Calculated properties

| Formula | Space group | System | Method | Remark | Result | measured |
|---|---|---|---|---|---|---|
| V5Ge3 | P63/mcm | -3% biaxial strain in the (0001) plane | r²SCAN | - | perpendicular strain ε_⊥ along the (0001) normal 0.999 % | - |
| AuCuBr6 | R-3 | - | SevenNet-l3i5 (machine-learned potential) | without LO-TO splitting | highest-frequency Γ mode without LO–TO splitting 174 cm⁻¹ | - |
| CaLaAg | I4mm | - | GGA-PBEsol | - | formation energy -0.1 eV per atom | - |
| CoNiAs | P4/nmm | - | HSE | doubtful: it includes the strain energy of another functional's geometry | formation energy -0.1 eV per atom | - |
| K3MoS4 | I-43m | - | v2-sregTM | - | magnetic moment 0.1 μB/atom | - |
| SmAgPb | P63mc | - | TM | - | calculated E_g 0.0 eV | - |
| GdCuF6 | R-3m | - | r²SCAN | doubtful | directionally averaged hole effective mass (harmonic mean) 1.437 m₀ | - |
| Ba2Cd2Sb2O | I4/mmm | - | SevenNet-l3i5 (machine-learned potential) | without LO-TO splitting | highest-frequency Γ mode without LO–TO splitting 226 cm⁻¹ | - |
| awaruite (Ni3Fe) | - | - | BLYP | - | mean density of states in a window of roughly ±0.2 eV centred on E_F 0.721 states/eV per atom; spin polarization near the Fermi level -59.68 %; maximum atom-resolved spin moment 2.772 Bohr magnetons | ordered moment = 3.1 μB (single crystal, for Fe, 300 K, atomically ordered, neutron scattering) |
| MnAuAg | I4mm | - | PET-OMat-S (machine-learned potential) | - | incompressibility 103 GPa | - |
| Ag2GeS3 | Cc | +3% biaxial strain in (001), no Poisson relaxation | HSE | - | calculated E_g 1.3 eV | Ag2GeS3 (Cmc21): optical gap = 2.04 eV (extrapolated as for an indirect gap, at an unstated temperature, by diffuse reflectance, on a polycrystalline sample) |
| KGaPbS4 | I-4 | - | BEEF-vdW | - | mean atomic volume 31 Å³/atom | - |